{"formula": "Ti8CN7", "sg": "Fm-3m", "xc": "r2SCAN", "average linear thermal expansion coefficient at 300 K [ppm/K]": 7.2, "average linear thermal expansion coefficient between 300 and 1000 K [ppm/K]": 8.8, "α_L (full QHA, 300 K) [ppm/K]": 7.5, "electronic part of the thermal expansion [ppm/K]": 0.1, "Grüneisen parameter γ at 300 K": 1.90, "rate of pressure rise with temperature at constant volume at 300 K [MPa/K]": 6.2}
{"formula": "YBCO6.5", "sg": "Pmmm", "xc": "r2SCAN", "average linear thermal expansion coefficient at 300 K [ppm/K]": 14.3, "α_L (full QHA, 300 K) [ppm/K]": 16.1, "Grüneisen parameter γ at 300 K": 1.66, "rate of pressure rise with temperature at constant volume at 300 K [MPa/K]": 4.2, "zero-point volume expansion [% of volume]": 0.71, "equilibrium volume at 300 K [Å^3/atom]": 14.14, "experiment": "volume = 14.02 Å³/atom (diffraction)"}
{"formula": "Ga7InN8", "sg": "Cm", "xc": "r2SCAN", "average linear thermal expansion coefficient at 300 K [ppm/K]": 4.0, "average linear thermal expansion coefficient between 300 and 1000 K [ppm/K]": 5.5, "α_L (full QHA, 300 K) [ppm/K]": 4.1, "Grüneisen parameter γ at 300 K": 0.88, "rate of pressure rise with temperature at constant volume at 300 K [MPa/K]": 2.2, "zero-point volume expansion [% of volume]": 0.68}
{"formula": "AlGa3O6", "sg": "R-3", "xc": "r2SCAN", "average linear thermal expansion coefficient at 300 K [ppm/K]": 6.6, "average linear thermal expansion coefficient between 300 and 1000 K [ppm/K]": 8.3, "α_L (full QHA, 300 K) [ppm/K]": 6.8, "Grüneisen parameter γ at 300 K": 1.46, "rate of pressure rise with temperature at constant volume at 300 K [MPa/K]": 4.6, "zero-point volume expansion [% of volume]": 0.82}
{"formula": "Ta6Zn7", "sg": "R-3m", "xc": "r2SCAN", "average linear thermal expansion coefficient at 300 K [ppm/K]": 8.8, "average linear thermal expansion coefficient between 300 and 1000 K [ppm/K]": 9.1, "α_L (full QHA, 300 K) [ppm/K]": 9.1, "Grüneisen parameter γ at 300 K": 1.78, "rate of pressure rise with temperature at constant volume at 300 K [MPa/K]": 4.6, "zero-point volume expansion [% of volume]": 0.32}
{"formula": "4H-zinc(II) sulfide", "xc": "r2SCAN", "average linear thermal expansion coefficient at 300 K [ppm/K]": 7.2, "average linear thermal expansion coefficient between 300 and 1000 K [ppm/K]": 8.1, "α_L (full QHA, 300 K) [ppm/K]": 7.5, "Grüneisen parameter γ at 300 K": 0.88, "rate of pressure rise with temperature at constant volume at 300 K [MPa/K]": 1.7, "zero-point volume expansion [% of volume]": 0.53, "experiment": "ZnS (phase not stated): Grüneisen parameter = 0.63 (298 K); ZnS (sphalerite, F-43m): linear thermal expansion coefficient = 6.7 10⁻⁶/K (313 K)"}
{"formula": "Pt5Co3", "sg": "P4/mmm", "xc": "r2SCAN", "average linear thermal expansion coefficient at 300 K [ppm/K]": 11.0, "average linear thermal expansion coefficient between 300 and 1000 K [ppm/K]": 11.4, "α_L (full QHA, 300 K) [ppm/K]": 11.9, "electronic part of the thermal expansion [ppm/K]": 0.1, "Grüneisen parameter γ at 300 K": 2.59, "rate of pressure rise with temperature at constant volume at 300 K [MPa/K]": 7.6}
{"formula": "Ru7Co", "sg": "P-6m2", "xc": "r2SCAN", "average linear thermal expansion coefficient at 300 K [ppm/K]": 7.2, "average linear thermal expansion coefficient between 300 and 1000 K [ppm/K]": 7.7, "α_L (full QHA, 300 K) [ppm/K]": 7.5, "electronic part of the thermal expansion [ppm/K]": 0.1, "Grüneisen parameter γ at 300 K": 2.21, "rate of pressure rise with temperature at constant volume at 300 K [MPa/K]": 6.6}
{"formula": "Mn2YGe2", "sg": "I4/mmm", "xc": "r2SCAN", "average linear thermal expansion coefficient at 300 K [ppm/K]": 13.4, "average linear thermal expansion coefficient between 300 and 1000 K [ppm/K]": 13.8, "α_L (full QHA, 300 K) [ppm/K]": 14.3, "electronic part of the thermal expansion [ppm/K]": -0.1, "Grüneisen parameter γ at 300 K": 1.53, "rate of pressure rise with temperature at constant volume at 300 K [MPa/K]": 3.3}
{"formula": "SrBa2TeO6", "sg": "R-3", "xc": "r2SCAN", "average linear thermal expansion coefficient at 300 K [ppm/K]": 9.5, "α_L (full QHA, 300 K) [ppm/K]": 10.3, "Grüneisen parameter γ at 300 K": 1.44, "rate of pressure rise with temperature at constant volume at 300 K [MPa/K]": 3.0, "zero-point volume expansion [% of volume]": 0.60, "equilibrium volume at 300 K [Å^3/atom]": 16.10}
{"formula": "sulvanite-type copper tantalum sulfide", "xc": "r2SCAN", "average linear thermal expansion coefficient at 300 K [ppm/K]": 14.4, "average linear thermal expansion coefficient between 300 and 1000 K [ppm/K]": 15.1, "α_L (full QHA, 300 K) [ppm/K]": 15.4, "Grüneisen parameter γ at 300 K": 0.99, "rate of pressure rise with temperature at constant volume at 300 K [MPa/K]": 1.8, "zero-point volume expansion [% of volume]": 0.62}
{"formula": "NiHfSi", "sg": "Pnma", "xc": "r2SCAN", "average linear thermal expansion coefficient at 300 K [ppm/K]": 8.2, "average linear thermal expansion coefficient between 300 and 1000 K [ppm/K]": 8.9, "α_L (full QHA, 300 K) [ppm/K]": 8.5, "Grüneisen parameter γ at 300 K": 1.72, "rate of pressure rise with temperature at constant volume at 300 K [MPa/K]": 4.4, "zero-point volume expansion [% of volume]": 0.43}
{"formula": "Al3GaO6", "sg": "P-1", "xc": "r2SCAN", "average linear thermal expansion coefficient at 300 K [ppm/K]": 4.6, "average linear thermal expansion coefficient between 300 and 1000 K [ppm/K]": 6.4, "α_L (full QHA, 300 K) [ppm/K]": 4.7, "Grüneisen parameter γ at 300 K": 0.95, "rate of pressure rise with temperature at constant volume at 300 K [MPa/K]": 2.7, "zero-point volume expansion [% of volume]": 0.83}
{"formula": "InGaN2", "sg": "Pmc21", "xc": "r2SCAN", "average linear thermal expansion coefficient at 300 K [ppm/K]": 4.1, "average linear thermal expansion coefficient between 300 and 1000 K [ppm/K]": 5.5, "α_L (full QHA, 300 K) [ppm/K]": 4.2, "Grüneisen parameter γ at 300 K": 0.86, "rate of pressure rise with temperature at constant volume at 300 K [MPa/K]": 2.0, "zero-point volume expansion [% of volume]": 0.65}
{"formula": "wurtzite gallium(III) phosphide", "sg": "P63mc", "xc": "r2SCAN", "average linear thermal expansion coefficient at 300 K [ppm/K]": 5.3, "average linear thermal expansion coefficient between 300 and 1000 K [ppm/K]": 6.1, "α_L (full QHA, 300 K) [ppm/K]": 5.4, "Grüneisen parameter γ at 300 K": 0.77, "rate of pressure rise with temperature at constant volume at 300 K [MPa/K]": 1.4, "zero-point volume expansion [% of volume]": 0.46, "experiment": "GaP (F-43m): Grüneisen parameter = 0.76 (high-temperature value, thermal expansion); GaP (cubic, F-43m): linear thermal expansion coefficient = 5.3 10⁻⁶/K"}
{"formula": "orthorhombic Y2TiO5", "sg": "Pnma", "xc": "r2SCAN", "average linear thermal expansion coefficient at 300 K [ppm/K]": 7.3, "average linear thermal expansion coefficient between 300 and 1000 K [ppm/K]": 8.6, "α_L (full QHA, 300 K) [ppm/K]": 7.5, "Grüneisen parameter γ at 300 K": 1.33, "rate of pressure rise with temperature at constant volume at 300 K [MPa/K]": 3.2, "zero-point volume expansion [% of volume]": 0.67}